Relaxed structures from a DFT study of Mg on Al's site in AlF3 (R-3c)

They can include metastable forms and reference structures, such as a clean host or a free molecule. Learned potentials proposed many of the starting structures, and made any amorphous part.

A periodic cell (Al15F48Mg, charge +1, net moment 2 μB), relaxed in HSE06 with forces of up to 0.29 eV/Å left:
64
Lattice="-4.884 -8.4593 0 -9.768 0 0 -4.884 -2.8198 -8.323" pbc="T T T"
Al -14.587 -11.235 -8.321
Al -17.091 -7.073 -8.322
F -14.229 -9.847 -7.262
F -16.07 -8.07 -7.252
F -11.221 -8.059 -7.297
F -8.766 -7.538 -7.29
F -13.631 -7.397 -7.287
F -6.914 -5.599 -7.297
F -11.981 -5.514 -7.332
F -13.525 -4.285 -7.275
F -8.632 -3.804 -7.251
F -11.15 -3.17 -7.247
F -6.203 -2.938 -7.23
F -9.538 -10.126 -7.094
Al -14.652 -8.448 -6.224
Al -9.85 -8.415 -6.179
Al -7.314 -4.277 -6.144
Al -12.087 -4.163 -6.083
F -5.787 -4.556 -5.278
F -12.693 -2.753 -5.263
F -15.715 -9.484 -5.217
F -10.839 -9.483 -5.183
F -13.251 -8.84 -5.186
F -8.414 -8.805 -5.183
F -14.976 -7.006 -5.212
F -10.242 -6.979 -5.234
F -8.301 -5.367 -5.179
F -10.651 -4.543 -5.209
F -13.098 -5.231 -5.063
F -7.684 -2.866 -5.127
Al -7.344 -9.847 -4.153
Al -9.732 -5.67 -4.122
Al -14.615 -5.632 -4.126
Al -7.352 -1.399 -4.112
F -6.391 -5.948 -3.261
F -11.21 -2.582 -3.267
F -11.761 -8.409 -3.176
F -8.794 -6.804 -3.151
F -6.887 -8.473 -3.118
F -13.639 -6.695 -3.062
F -11.191 -5.937 -3.132
F -9.295 -4.268 -3.13
F -4.529 -4.22 -3.076
F -6.31 -2.412 -3.061
F -8.781 -1.759 -3.103
F -3.847 -1.77 -3.088
Al -12.136 -7.043 -2.08
Al -7.336 -7.019 -2.149
Al -9.83 -2.881 -2.137
Al -4.889 -2.797 -2.044
F -5.892 -7.123 -1.182
F -10.39 -1.546 -1.16
F -10.663 -7.355 -1.071
F -7.837 -5.616 -1.138
F -10.815 -3.965 -1.087
F -8.409 -3.166 -1.051
F -12.977 -8.186 -1.048
F -8.245 -8.094 -1.011
F -12.607 -5.688 -1.002
F -5.956 -3.812 -0.986
F -3.489 -3.208 -0.995
F -5.236 -1.39 -0.979
Mg -14.667 -8.452 -0.399
Al -7.409 -4.286 -0.087

A periodic cell (Al15F48Mg, charge +1, net moment 2 μB), relaxed in DD-RSH-CAM:
64
Lattice="-4.884 -8.4593 0 -9.768 0 0 -4.884 -2.8198 -8.323" pbc="T T T"
F -6.521 -2.864 -7.354
F -14.408 -9.892 -7.266
F -11.113 -7.99 -7.319
F -15.997 -7.946 -7.26
F -13.55 -7.543 -7.272
F -7.049 -5.561 -7.317
F -11.166 -3.314 -7.32
F -9.454 -9.931 -7.203
F -8.667 -7.508 -7.235
F -12.009 -5.599 -7.242
F -8.697 -3.788 -7.182
F -13.791 -3.833 -7.132
Al -14.65 -8.464 -6.237
Al -9.777 -8.482 -6.235
Al -7.453 -4.386 -6.083
Al -12.002 -4.284 -6.102
F -5.878 -4.649 -5.35
F -10.891 -9.494 -5.278
F -12.48 -2.829 -5.271
F -15.764 -9.376 -5.207
F -13.313 -8.999 -5.214
F -10.123 -7.079 -5.174
F -14.863 -7.027 -5.215
F -10.637 -4.652 -5.186
F -8.444 -8.926 -5.148
F -8.339 -5.411 -5.079
F -13.182 -5.159 -5.117
F -7.618 -2.937 -5.117
Al -14.643 -5.648 -4.15
Al -7.323 -9.858 -4.149
Al -9.763 -5.713 -4.074
Al -7.326 -1.412 -4.148
F -11.835 -8.382 -3.275
F -6.392 -6.036 -3.319
F -11.105 -2.406 -3.192
F -7.048 -8.464 -3.097
F -13.611 -6.598 -3.061
F -11.203 -5.981 -3.142
F -9.412 -4.269 -3.086
F -4.667 -4.239 -3.126
F -6.229 -2.313 -3.099
F -8.669 -1.855 -3.085
F -3.773 -1.927 -3.122
F -8.82 -6.729 -3.038
Al -12.128 -7.054 -2.123
Al -7.361 -6.994 -2.133
Al -9.782 -2.827 -2.077
Al -4.883 -2.824 -2.072
F -5.918 -7.17 -1.254
F -12.956 -8.183 -1.148
F -10.679 -7.464 -1.137
F -7.703 -5.569 -1.117
F -10.873 -3.812 -1.07
F -12.483 -5.721 -0.982
F -5.998 -3.718 -1.022
F -3.542 -3.344 -1.039
F -8.442 -3.225 -0.975
F -10.152 -1.452 -1.049
F -5.089 -1.401 -1.024
F -8.259 -8.013 -0.922
Mg -14.569 -8.237 -0.38
Al -9.736 -8.445 -0.015
Al -12.213 -4.258 -0.006
Al -7.348 -4.236 -0.015
